First-principles data

- triclinic AgMnO2 (P-1, No. 2): PET-OMat-S (machine-learned potential) volume per atom 13 Å³ per atom
- Co5Ge (P-3m1), at 2.5 GPa: r2SCAN meta-GGA net magnetization 1.5 μ_B/atom
- NbSe2Cl2, sheet, +2% uniaxial strain in its plane, at right angles to a shortest lattice vector, other dimensions held: DFT (PBEsol) E_strained − E_unstrained 2.688 meV atom⁻¹, σ_2D (uniaxial, tensile positive) 1.198 N/m
- FeB-type hafnium monosilicide: r2SCAN meta-GGA density of states N(E) averaged over approximately E_F ± 0.2 eV 0.208 states/eV per atom, G_Hill 104.4 GPa, isotropic Young's modulus in the Voigt–Reuss–Hill (VRH) scheme 257.9 GPa, ν_VRH 0.235, longitudinal sound speed in the polycrystalline material 5.450 km/s, S-wave velocity of the polycrystalline material 3.205 km/s
- tetragonal Y5NiSe4 (I4/m, No. 87): r2SCAN+rVV10 E_form -1.7 eV/atom
- SrPtCuGa2 (P4/nmm), +1.5% biaxial strain in the (001) plane: r2SCAN meta-GGA (remark: doubtful) density of states N(E) averaged over approximately E_F ± 0.2 eV 0.448 states/eV per atom
- rhombohedral HgBe4SSe4 (R3m, No. 160): PET-MAD-S 1.6 (machine-learned potential) (remark: without LO-TO splitting) maximum zone-center phonon frequency (no LO-TO splitting) 620 cm^-1
- monoclinic KH2PO3S (Cm, No. 8), ε_biax = +3% in the (001) plane: DFT (PBEsol) E_strained − E_unstrained 5.003 meV atom⁻¹, average in-plane stress (tensile positive) 2.070 GPa
- orthorhombic TaPt2Pd (Pmmn, No. 59), ε_biax = +1.6% in the (001) plane: DFT-LDA density of states N(E) averaged over approximately E_F ± 0.2 eV 0.469 states/eV per atom
- monoclinic Sc3Au2Zn2In2 (Cm, No. 8): SevenNet-0 (machine-learned potential) G_Hill 15.81 GPa, isotropic Young's modulus in the Voigt–Reuss–Hill (VRH) scheme 44.48 GPa, ν_VRH 0.406, longitudinal sound speed in the polycrystalline material 3.482 km/s, S-wave velocity of the polycrystalline material 1.383 km/s, Debye temperature from elastic wave velocities 172.3 K
- monoclinic ordered Hf2.5Zr0.5C (C2, No. 5): r2SCAN meta-GGA mean distance d_avg of the 6 nearest atoms from the C site 2.275 Å
- tetragonal ZnCdTeSe (P4/mmm, No. 123): r2SCAN meta-GGA calculated density 6.779 g/cm³, nearest-neighbor distance averaged over all atoms 2.829 Å, lattice constant a 4.001 Å, c-axis lattice parameter 5.883 Å, mean distance d_avg of the 6 nearest atoms from the Zn site 2.866 Å
- CaZnCdSO6 (R3): B3PW91 (remark: doubtful: the cells may differ in a second way, such as a distortion that only some of them made, so their differences needn't come from the stated change) absorption edge at α = 10 μm⁻¹ 5.716 eV
- tetragonal Fe4TiSi3 (P4/mmm, No. 123), ε_biax = -1% in the (001) plane: r2SCAN meta-GGA volume per atom 11 Å³ per atom
- SrCuSi2 (Cmcm): SevenNet-0 (machine-learned potential) (remark: without LO-TO splitting) maximum zone-center phonon frequency (no LO-TO splitting) 341 cm^-1
- rhombohedral In2Si5 (R-3m, No. 166): DFT (PBEsol) volume per atom 19 Å³ per atom
- tetragonal ordered Sc2Te0.25S0.75 (I4mm, No. 107): r2SCAN meta-GGA lattice constant a 5.357 Å, c-axis lattice parameter 18.30 Å, calculated density 3.690 g/cm³, nearest-neighbor distance averaged over all atoms 2.664 Å
- tetragonal MgPb4SSe4 (I4/m, No. 87), ε_biax = -1% in the (001) plane: SG4 hole conductivity effective mass (directional harmonic mean) 0.175 m0, E_strained − E_unstrained 2.642 meV atom⁻¹, average in-plane stress (tensile positive) -1.620 GPa
- cubic LiMgCoPb (F-43m, No. 216), at the lattice parameters of LiMgPtPb: DFT (PBEsol) density of states N(E) averaged over approximately E_F ± 0.2 eV 0.797 states/eV per atom, Fermi-surface average of v_F 3.799 10⁵ m/s, spin polarization near E_F -37.34 %, G_Hill 29.59 GPa, isotropic Young's modulus in the Voigt–Reuss–Hill (VRH) scheme 69.86 GPa, elastic stiffness constant C11 60.01 GPa
- ReSTe (P63mc): optB88-vdW volume per atom 22 Å³ per atom [measured: ReSTe (F-43m): volume 21.19 Å³/atom (diffraction)]
- tetragonal CrCoNi6 (I4/mmm, No. 139): PET-OMat-S (machine-learned potential) B_0 182 GPa
- rhombohedral Sr3Bi2Se6 (R-3m, No. 166), -2.4% uniaxial deformation along [1-100]: rev-vdW-DF2 electron effective mass m* 0.22 m0
- orthorhombic MoInO4 (Cmmm, No. 65): DFT (PBEsol) volume per atom 12 Å³ per atom
- rhombohedral Na2SrBe2F8 (R-3m, No. 166): HSE06 hybrid DFT (remark: doubtful) hole conductivity effective mass (directional harmonic mean) 3.896 m0
- Pb3YTe4 (Cmmm): DFT (PBEsol) density of states N(E) averaged over approximately E_F ± 0.2 eV 0.642 states/eV per atom, G_Hill 10.80 GPa, isotropic Young's modulus in the Voigt–Reuss–Hill (VRH) scheme 29.96 GPa, ν_VRH 0.386, longitudinal sound speed in the polycrystalline material 2.743 km/s, S-wave velocity of the polycrystalline material 1.180 km/s
- ilmenite-type cadmium metatitanate, under an applied pressure of 6 GPa: r2SCAN meta-GGA volume per atom 12 Å³ per atom [measured: CdTiO3 (R-3) at ambient pressure: volume 11.85 Å³/atom (diffraction)]
- hexagonal U2Co3Si (P63/mmc, No. 194), ε_biax = +3.6% in the (0001) plane: HSEsol net magnetization 0.5 μ_B/atom
- hexagonal ScTiNi (P-62m, No. 189): HSE06 hybrid DFT density of states N(E) averaged over approximately E_F ± 0.2 eV 0.449 states/eV per atom
- Mg2GeO4 (I4/mmm): DFT (PBEsol) E_form -2.1 eV/atom
- monoclinic ordered FeI2.5Br0.5 (Cm, No. 8), at the lattice parameters of Ir2I5Br: r2SCAN meta-GGA maximum spin magnetic moment on a single atom 3.842 μ_B
- PdS (P63/mmc): DFT-LDA E_form -0.3 eV/atom [measured: PdS (tetragonal, P42/m): formation enthalpy -77 kJ/mol, or -0.399 eV/atom]
- tetragonal Ba2CoNaN (P4/mmm, No. 123): r2SCAN+rVV10 E_form -0.2 eV/atom